Computed values

Task: estimate the BEEF-vdW result for WNiTe (P3m1) (remark: without LO-TO splitting).
Answer: maximum zone-center phonon frequency (no LO-TO splitting) 188 cm⁻¹

Task: estimate the GW (G0W0@r²SCAN) result for InGa4As5 (I-4m2) (on the lattice of InGa4P5).
Answer: calculated band gap 1.72 eV
As measured, Ga0.8In0.2As (alloy, F-43m) has a band gap of 1.13 eV (film, 300 K, direct, epitaxial single crystal on (100) GaAs, n = 1e17 to 1e18 cm-3, electroreflectance).

Q: What does r²SCAN give for PdTi₂N (R3̄m)?
A: The phonon-limited basal-plane resistivity at room temperature is 17.93 μΩ·cm, the phonon contribution to the c-axis resistivity at room temperature is 54.84 μΩ·cm, the dimensionless electron–phonon coupling λel-ph is 0.332 and the mean free path of electrons at room temperature is 6.248 nm.

Task: estimate the HSE06 result for HfGeO₄ (hafnium germanate) (I4̄m2) (fixed HfSnO₄ cell).
Answer: calculated band gap 3.69 eV

Task: estimate the HSE06 result for Au₂Pd₃Mg (P3̄m1).
Answer: calculated band gap 0.00 eV

Q: What does r²SCAN give for Cu3VS3Se (R3m) (+1.5% uniaxial strain along [11-20])?
A: The ΔE vs. the undeformed cell is 0.839 meV per atom and the uniaxial stress (tension positive) is 0.896 GPa.

Task: estimate the PBEsol result for Ti₃C₂N (P3̄m1) (+2.4% [11̄00] uniaxial strain) (remark: without LO-TO splitting).
Answer: maximum zone-center phonon frequency (no LO-TO splitting) 687 cm⁻¹

Q: What does PBEsol give for GaAsO₃ (R3m) (remark: without LO-TO splitting)?
A: The maximum zone-center phonon frequency (no LO-TO splitting) is 747 cm⁻¹.

Q: What does PET-MAD-S 1.6 (machine-learned potential) give for Sn₄PbS₅ (C2/m)?
A: The lowest zone-center optical phonon frequency (negative if imaginary) is -57.22 cm⁻¹.

Q: What does PET-OMAD-S (machine-learned potential) give for Ga4AlAsP4 (R3m)?
A: The lowest zone-center optical phonon frequency (negative if imaginary) is 47.84 cm⁻¹, the lattice thermal conductivity (κxx + κyy + κzz)/3 at room temperature is 29.26 W m⁻¹ K⁻¹, the lattice thermal conductivity perpendicular to the c axis at room temperature is 34.22 W m⁻¹ K⁻¹ and the average lattice thermal conductivity of the isotopically pure crystal at room temperature is 29.98 W m⁻¹ K⁻¹.

Q: What does optB86b-vdW give for W (Im-3m) (+0.5% uniaxial strain along [111])?
A: The (ρλ)_ab is 8.135 10⁻¹⁶ Ω m², the (ρλ)_c is 8.109 10⁻¹⁶ Ω m², the ΔE vs. the undeformed cell is 0.391 meV per atom and the uniaxial stress (tension positive) is 1.690 GPa.

Q: What does r²SCANh give for Al₃In₃As₂Sb₄ (P3m1)?
A: The calculated band gap is 0.37 eV.

Q: What does PBEsol give for GaAl3P3Sb (Pmm2) (on the lattice of GaAl3P3As)?
A: The lowest zone-center optical phonon frequency (negative if imaginary) is 51.66 cm⁻¹.

Task: estimate the HSEsol result for ordered Mg₀.₇₅Cd₀.₂₅O (P3m1).
Answer: calculated band gap 2.51 eV

Q: What does vdW-DF-cx give for AlB2-type VB2 (P6/mmm)?
A: The volume is 7.7 A^3/atom.
Experimentally, it has a volume of 7.93 Å³/atom (295 K, diffraction).

Task: estimate the PBEsol result for PdMo₄Si₅ (P4/mmm).
Answer: bulk elastic modulus 212 GPa

Task: estimate the r²SCAN result for CsAuSe3 (C2/c).
Answer: average distance between Se and its 2 nearest neighbours 2.406 Å

Q: What does PET-OMAD-S (machine-learned potential) give for AlB₂N₃ (P3m1) ((112̄0) biaxial strain, ε = +2%)?
A: The ΔE vs. the undeformed cell is 12.16 meV per atom and the half-trace of the in-plane stress tensor (compression negative) is 12.71 GPa.

Q: What does PBEsol give for ordered Hg₀.₄Zn₀.₆Se₀.₂Te₀.₈ (R3m)?
A: The ΔEf is -0.30 eV atom⁻¹.

Q: What does MACE-MPA-0 (machine-learned potential) give for HgHf₅ (P4/mmm)?
A: The volume is 22.0 A^3/atom.

Q: What does MS-PBEl give for InCdWF₆ (P312) (remark: doubtful: it relaxed to a cell whose proportions differ from the given one's by over 8%)?
A: The density of states within about 0.2 eV of the Fermi energy is 1.629 states/eV per atom.

Q: What does r²SCAN give for Nb8AsP7 (Cmm2) (+1.6% biaxial strain in the (010) plane)?
A: The lowest zone-center optical phonon frequency (negative if imaginary) is 88.13 cm⁻¹.

Task: estimate the BEEF-vdW result for GaCuNi₂ (I4̄m2).
Answer: calculated band gap 0.00 eV

Q: What does TPSSh give for YAl3N4 (Pmm2)?
A: The calculated minimum direct energy gap is 3.192 eV.